Within DFT (LDA), C14H10N4S4 (C2/m, no. 12) is found to have a density of states within about 0.4 eV of the Fermi level of 0.172 states/eV per atom.

Within DFT (LDA), PbCd2ZnSe4 (P1, no. 1) (ordered P1 structure with 58% unlike-atom pairs) is found to have a mean electron mass of 0.31 electron masses.

gamma-nitrogen (N) was studied in HSE06+D3, where its calculated smallest direct gap equals 9.374 eV and its energy relative to the P63/mmc structure equals -6.58 meV/atom. Measurements on N2 (Pa-3) find an optical gap of 8.5 eV (film, 6 K, VUV absorption).

SnGeSe2 (Pmmm, no. 47) was studied in PET-OMAD-S (machine-learned potential), where its volume equals 23.9 Å³ per atom.

Ir3Se2Te4 (C2/m) (-0.75% uniaxial strain along [100]) was studied in DFT-PBEsol, where its density of states within about 0.2 eV of the Fermi level equals 0.174 states/eV per atom, its energy relative to the unstrained cell equals 0.675 meV/atom and its uniaxial stress, positive in tension equals -1.290 GPa.

Ba2SrRu3O9 (R-3m) was studied in v2-sregTM, where its density of states within about 0.4 eV of the Fermi level equals 0.603 states/eV per atom.

calcite-type indium orthoborate (-2% [1-100] uniaxial strain) was studied in PET-OMat-S (machine-learned potential), where its energy relative to the unstrained cell equals 2.895 meV/atom and its uniaxial stress, positive in tension equals -4.160 GPa.

Ca6HfS8 (Fm-3m) (+1.5% uniaxial strain along [111]) was studied in MACE-MPA-0 (machine-learned potential), where its energy relative to the unstrained cell equals 1.238 meV/atom and its uniaxial stress, positive in tension equals 1.089 GPa.